Calculations on monoclinic AgFeF4 (space group #14) with PBE+U yield a mean atomic volume of 14 Å³/atom. Calculations on orthorhombic Lu4CoSn8 (space group #25) with r²SCAN yield a longest Sn bond length in the first coordination shell of 3.721 angstrom. Calculations on monoclinic ordered Cd0.5Zn0.5Cl2 (space group #10) with PBE+D3(BJ) yield a static dielectric constant of 8. Calculations on trigonal ordered Si0.5Ge0.5 (space group #164) with PBE yield a mean atomic volume of 22 Å³/atom. With GFN1-xTB (tight binding), we obtain for trigonal ordered WS1.75Te0.25 (space group #156) (-1.5% axial strain in the [11-20] direction) a mean atomic volume of 17 Å³/atom. Calculations on thortveitite-type Cd2As2O7 (space group #12) (+1.5% (001) biaxial strain) with PBE yield a strain energy of 1.717 meV/atom and an avg. in-plane stress (+ = tension) of 1.389 GPa. With CHGNet 0.3.0 (machine-learned potential), we obtain for CuCo2S4 (space group Fd-3m) (at 5 GPa) a frequency of the lowest Γ-point optical mode (negative values denote imaginary frequencies) of 95.39 cm-1. With PBEsol, we obtain for triclinic NaH2P3O9 (space group #2) a mean atomic volume of 10 Å³/atom. With PBE+U, we obtain for triclinic Li5V6O12 (space group #2) a maximum spin magnetic moment on a single atom of 1.880 Bohr magnetons. With r²SCAN, we obtain for rhombohedral SrFe2HfO6 (space group #146) (biaxially strained by +3% in the (0001) plane, cell otherwise fixed) a hole effective mass (harmonic mean over directions) of 2.883 m_0, a maximum spin magnetic moment on a single atom of 3.997 Bohr magnetons, a strain energy of 24.94 meV/atom and an avg. in-plane stress (+ = tension) of 10.83 GPa. With MACE-MPA-0 (machine-learned potential), we obtain for NbRh3 (space group Pm-3m) a bulk modulus B of 265 GPa. Calculations on WMoSe4 (space group P-6m2) (+1.2% biaxial strain in the (0001) plane) with r2SCANh yield a computed energy gap of 1.3 eV. In the lab, Mo0.5W0.5Se2 (monolayer, P63/mmc) shows an optical gap of 1.65 eV (monolayer, 12 K, photoluminescence). Calculations on Pb2ZrTiO6 (space group P4/mmm) with PBE yield a mean atomic volume of 14 Å³/atom. Calculations on hexagonal BaHfNi4Al6 (space group #191) (+1.2% (0001) biaxial strain) with PBE yield an electronic density of states near the Fermi level (within about 0.4 eV) of 0.614 states/eV per atom. Calculations on RuSi2 (space group Fm-3m) with PBE yield an electronic density of states near the Fermi level (within about 0.2 eV) of 0.777 states/eV per atom and an average electron speed at the Fermi level of 5.434 10⁵ m/s. Calculations on half-Heusler TiCoSb (space group #216) (+1.2% axial strain in the [110] direction) with PBEsol yield a static dielectric constant of 31. With PBE, we obtain for Sn2Si3Ge4C (space group P3m1) (at 2 GPa) a volume change of -2.913 %. Calculations on monoclinic Ir5Ni2Pt (space group #6) (6 GPa) with PW91 yield an electronic density of states near the Fermi level (within about 0.2 eV) of 1.324 states/eV per atom. Calculations on orthorhombic Cu2GeSe3 (space group #44) with PBEsol yield a D_calc of 5.674 g/cm³ and a nearest-neighbor distance averaged over all atoms of 2.378 angstrom. In experiments on it, the density is 5.57 g/cm³. Calculations on cubic TiLi2Al (space group #225) with RPBE yield a formation energy of 0.1 eV/atom. Calculations on monoclinic SnCdO2 (space group #8) with rVV10 yield an average distance from the Cd site to its 2 nearest neighbors of 2.252 angstrom. Calculations on MnCoSb4 (space group P2/m) (+2% uniaxial strain along [100]) with PBEsol yield a mean atomic volume of 20 Å³/atom. Calculations on tetragonal TaNiAl2 (space group #119) (uniaxial strain ∥ [110]: +3%, transverse dimensions constant) with LDA (remark: doubtful) yield an applied uniaxial stress (σ > 0 for tension) of 8.856 GPa. Calculations on anatase TiO2 with r²SCAN yield an average electron effective mass of 0.65 m_0. In experiments on TiO2 (I41/amd), the electron mass is 1 m_e (anatase, smallest effective mass, slightly oxygen-deficient).